Computed values

Task: estimate the PET-OMAD-S (machine-learned potential) result for Ta2WN3 (Cm).
Answer: bulk modulus K 336 GPa

Q: What does DFT-PBEsol give for ordered Cs0.5Rb0.5MgSb (P4mm) (remark: without LO-TO splitting)?
A: The maximum zone-center phonon frequency (no LO-TO splitting) is 255 cm^-1.

Task: estimate the PET-OMAD-S (machine-learned potential) result for Zr4AlGe (I422).
Answer: elastic constant C44 68.48 GPa, VRH Poisson's ratio 0.274, polycrystalline P-wave velocity 5.057 km/s, transverse acoustic velocity vT in polycrystalline form 2.821 km/s and elastic Debye temperature θD 345.6 K

Task: estimate the DFT (r2SCAN) result for Nb2Cu3 (Immm) (using the Nb2Pd3 cell parameters).
Answer: average nearest-neighbor distance ⟨dNN⟩ 2.765 Å and average nearest-neighbor distance at the 12-coordinate Cu site 2.816 Å

Q: What does SOGGA give for Nb2WCN2 (Amm2) (+3% shear strain between [010] and [001])?
A: The DOS within ~0.2 eV of EF is 0.177 states/eV per atom, the strain-induced change in total energy is 5.923 meV/atom and the shear component of the stress tensor is 6.120 GPa.

Q: What does LAK give for Ta2NbOs3Rh6 (C2/m)?
A: The DOS within ~0.4 eV of EF is 0.636 states/eV per atom.

Q: What does r2SCAN+rVV10 give for Ba2Ca4HfO8 (I4/mmm)?
A: The atomic volume is 16.8 Å^3/atom.

Task: estimate the SOGGA11 result for Na3In3Se4S2 (C2/m).
Answer: mixing enthalpy with respect to P-3m1 NaInSe2 and P-3m1 NaInS2 4.882 meV/atom

Task: estimate the DFT (LDA) result for Y5In (P4/mmm).
Answer: DOS within ~0.4 eV of EF 1.213 states/eV per atom

Task: estimate the AM05 result for LaY3O8 (Cm).
Answer: atomic volume 13.2 Å^3/atom

Q: What does LDA (VWN) give for BaRh2As2 (I4/mmm) (using the BaRh2P2 cell parameters)?
A: The DOS within ~0.2 eV of EF is 0.555 states/eV per atom.

Task: estimate the PET-MAD-S 1.6 (machine-learned potential) result for smithsonite (ZnCO3) (R-3c) (at 1.5 gigapascals).
Answer: atomic volume 9.2 Å^3/atom
Measurements on ZnCO3 (R-3c) at ambient pressure find a volume of 9.39 Å³/atom (diffraction).

Q: What does DFT-PBEsol give for BaSr2H3O3Br3 (R3)?
A: The theoretical electronic band gap is 4.20 eV.

Task: estimate the SevenNet-0+D3(BJ) (machine-learned potential) result for LiAlSn2O6 (R3).
Answer: min. optical phonon freq. at Γ (imag. as negative) 162.9 cm^-1

Task: estimate the DFT-PBEsol result for AgInGeO4 (I-4) (remark: doubtful).
Answer: relative permittivity εr (electronic contribution, averaged over directions) 4.417 and long-wavelength index of refraction (isotropic average) 2.102

Task: estimate the BEEF-vdW result for HfNb3Mo2N6 (P3m1).
Answer: formation enthalpy -0.80 eV per atom

Q: What does AM05 give for NiB (Cmcm)?
A: The DOS within ~0.2 eV of EF is 0.284 states/eV per atom and the average electron speed at the Fermi level is 4.641 10⁵ m/s.

Q: What does DFT-PBEsol give for Cu5Ge (R32) (+1.6% (0001) biaxial strain)?
A: The DOS within ~0.2 eV of EF is 0.299 states/eV per atom, the strain-induced change in total energy is 5.147 meV/atom and the half-trace of the in-plane stress tensor (compression negative) is 4.067 GPa.

Q: What does r2SCAN+SOC give for A15 Ta3Sn (-1.2% (001) biaxial strain)?
A: The atomic volume is 18.3 Å^3/atom.
Experimentally, unstrained Ta3Sn (Pm-3n) has a volume of 18.36 Å³/atom (diffraction).

Task: estimate the r2SCAN+D3(BJ)-ATM result for La3Y2Ta2O12 (Cm).
Answer: formation enthalpy -3.59 eV per atom

Task: estimate the SevenNet-l3i5 (machine-learned potential) result for monoclinic BaBiO3 (C2/m) (+1% biaxial strain in the (001) plane).
Answer: min. optical phonon freq. at Γ (imag. as negative) 39.43 cm^-1

Task: estimate the DFT (r2SCAN) result for LaFe2Si (R-3m).
Answer: magnetization M 0.87 Bohr magnetons per atom

Q: What does DFT-PBEsol give for ScTlSnBr6 (P312)?
A: The atomic volume is 34.8 Å^3/atom.

Q: What does DFT (LDA) give for TiMoN2 (Amm2) (remark: doubtful: it includes the strain energy of another functional's geometry)?
A: The formation enthalpy is -1.72 eV per atom.